Simulation summary

* CdSb (Pbca), biaxial ε_∥ = +1.5%, (001) plane: PET-OMAD-S (machine-learned potential) volume per atom 28.7 Å3/atom [experimental value: unstrained CdSb (Pbca): volume = 28.46 Å³/atom (diffraction)]